Simulation summary

Formula; Space group; System; Theory; Remark; Result; experiment
GaCl2I; C2/m; at 3 GPa; rVV10; -; V/N 28.1 Å³ per atom; -
L12 zirconium trialuminide; Pm3̄m; external pressure of 3 GPa; HSE06; -; "average DOS within approximately ±0.2 eV of the Fermi level 0.450 states/eV per atom; ⟨v_F⟩ 7.324 10⁵ m/s"; -
TlBr₂I; P6₃/mmc; -; HISS; -; "calculated minimum vertical band gap 3.206 eV; reciprocal of the direction-averaged inverse hole effective mass 1.556 m0"; -
ordered In₀.₅Ga₀.₅As₀.₇₅Sb₀.₂₅; P3m1; external pressure of 1.5 GPa; r²SCAN; -; "a 4.190 angstrom; c 13.96 angstrom; mass density 5.601 g cm⁻³; avg. NN distance r_NN 2.535 angstrom; shortest In–X distance (X in the first shell) 2.594 angstrom; longest In–neighbour distance in the first coordination sphere 2.793 angstrom"; -
strontium hexafluoroplumbate; R3̄; -; r²SCAN; -; m_e* 0.72 m0; -
Mg₃Y₃RhSi₂; P6̄2m; -; HSE06; -; calculated band gap E_g 0.00 eV; -
B2 CoFe; Pm-3m; -; HSE06; -; net magnetization 2.49 μB/atom; saturation moment per atom 2.4 μB (nearly complete atomic order)
MgZn4Se4Te; Imm2; -; DSH+SOC; -; calculated minimum vertical band gap 2.454 eV; -
YOs₂GeAs; I4mm; -; r²SCAN; -; "mass density 11.58 g cm⁻³; avg. NN distance r_NN 2.592 angstrom; a 4.238 angstrom; c 9.847 angstrom; average nearest-neighbor distance at the 4-coordinate Os site 2.434 angstrom"; -
Co₂Al₃; P3̄m1; -; GGA-PBEsol; -; V/N 13.3 Å³ per atom; -
InGa3N3Sb; Pm; -; PET-OMat-S (machine-learned potential); -; "Voigt–Reuss–Hill shear modulus 20.16 GPa; VRH Young's modulus 53.32 GPa; polycrystalline Poisson's ratio ν (Hill average) 0.323; longitudinal sound velocity v_l (polycrystalline) 3.756 km s⁻¹; isotropic aggregate V_S 1.922 km s⁻¹; Debye temperature derived from elastic moduli 242.2 K"; -
TaWGeSi3; P4mm; -; HSE06; -; ΔE_f -0.30 eV per atom; -
ordered Hg₀.₈Zn₀.₂S₀.₈Se₀.₂; R3m; -; Stillinger-Weber (force field); -; lowest ω_opt(Γ) (< 0 if imaginary) 32.43 cm⁻¹; -
ordered Pd₂In₀.₅Ga₀.₅Al₂; C2/m; external pressure of 6 GPa; MACE-MPA-0 (machine-learned potential); -; lowest ω_opt(Γ) (< 0 if imaginary) 45.77 cm⁻¹; -
SrMgTaPt₂; I4̄m2; -; HSE06; -; V/N 21.6 Å³ per atom; -
AsPTe3; P2/m; -; PBEsol+D3; -; bulk elastic modulus 49 GPa; -
ordered MgSiP₀.₅Sb₁.₅; C2; -; HSE06; -; average nearest-neighbor distance at the 4-coordinate Mg site 2.754 angstrom; -
BaMgZnAl; F-43m; at 1.5 GPa; LDA; -; calculated band gap E_g 0.00 eV; -
In₃As₂Sb; P31m; -; r²SCAN; without LO-TO splitting; highest-frequency Γ mode without LO–TO splitting 220 cm⁻¹; -
Cs3AuF6; P-1; at 4 GPa; HSE06; -; V/N 20.6 Å³ per atom; -
Ru₅Ir; P6̄2m; -; GGA-PBEsol; without LO-TO splitting; highest-frequency Γ mode without LO–TO splitting 266 cm⁻¹; -
InB₄P₅; R3m; -; r²SCAN; -; average DOS within approximately ±0.2 eV of the Fermi level 0.169 states/eV per atom; -
Ga₂Se₂Te; I4₁md; biaxial ε_∥ = +3%, (100) plane; GGA-PBEsol; -; static ε_r 9.8; -
zinc-blende CdTe; F-43m; +1.12% shear strain between [001] and [110]; GGA-PBEsol; without LO-TO splitting; highest-frequency Γ mode without LO–TO splitting 141 cm⁻¹; unstrained CdTe (F-43m): highest zone-centre phonon 141 cm⁻¹ (Raman scattering)
Al₅As₃Bi₂; R3m; -; GGA-PBEsol; -; calculated band gap E_g 0.00 eV; -
silicon dioxide; C222₁; external pressure of 6 GPa; non-SCC DFTB (tight binding); -; V/N 11.2 Å³ per atom; SiO2 (C2221) at ambient pressure: volume 15.08 Å³/atom (diffraction)
Sr2AgAs; R-3m; -; GGA-PBEsol; without LO-TO splitting; highest-frequency Γ mode without LO–TO splitting 150 cm⁻¹; -
CuAu-ordered copper gallium selenide; -; -; rMS-RPBEl; -; calculated band gap E_g 0.00 eV; CuGaSe2 (I-42d): band gap 1.63 eV
ZrRhNiZn; F4̄3m; -; MACE-MPA-0 (machine-learned potential); without LO-TO splitting; highest-frequency Γ mode without LO–TO splitting 198 cm⁻¹; -
HfMo₂VC₄; P4/mmm; -; r2SCAN+SOC; -; average DOS within approximately ±0.2 eV of the Fermi level 0.459 states/eV per atom; -
RbScTe₂; R3̄m; +0.5% strain applied along the [11̄00] axis; GGA-PBEsol; doubtful; static ε_r 16.1; -
RbAgAsCl₆; C2; -; r2SCAN+SOC; doubtful: the average over energy may be far from the value at the Fermi level itself, and can even change the other way; average DOS within approximately ±0.2 eV of the Fermi level 0.580 states/eV per atom; -